Computed values

| compound | space group | system | theory | result | observed |
|---|---|---|---|---|---|
| Au2O3 | Fdd2 | (010) surface, 12.8 Å film | HSE06@PBE | ionization potential 7.49 eV | - |
| trigonal In3PAs2 | No. 156 | (11-20) surface, 8.6 Å film | HSE06+D3(BJ) | theoretical smallest direct gap 1.562 eV | bulk In3PAs2 (alloy, F-43m): band gap 0.7 eV (0 K, transmission edge and photoluminescence) |